Simulation summary

| formula | symmetry | case | functional | atomic volume [Å3/atom] | expt. |
|---|---|---|---|---|---|
| CoNi4Cu5 | P-6m2, No. 187 | -3% biaxial strain in the (0001) plane | PBEsol | 10.4 | - |
| PtNi7Si8 | Cm, No. 8 | at 2.5 GPa | MACE-MPA-0 (machine-learned potential) | 12.3 | - |
| CuPt-ordered InGaSb2 | - | - | CHGNet 0.3.0 (machine-learned potential) | 33.1 | - |
| post-perovskite MgGeO3 | Cmcm | - | rigid-ion Morse (force field) | 9.4 | MgGeO3 (C2/c): volume = 10.88 Å³/atom (293 K, diffraction) |
| TiSiC2 | P3m1, No. 156 | +2% biaxial strain in the (0001) plane | PBEsol | 11.9 | - |
| LiMnSeTe | Cm | +3% uniaxial strain along [100] | PET-OMat-S (machine-learned potential) | 26.2 | - |
| LaAlO3 | P3m1, No. 156 | - | PBEsol | 13.0 | LaAlO3 (Pm-3m): volume = 11.08 Å³/atom (diffraction) |
| MoP | P-6m2 | -3% uniaxial strain along [11-20] | MACE-MPA-0 (machine-learned potential) | 14.0 | unstrained MoP (P-6m2): volume = 14.35 Å³/atom (diffraction) |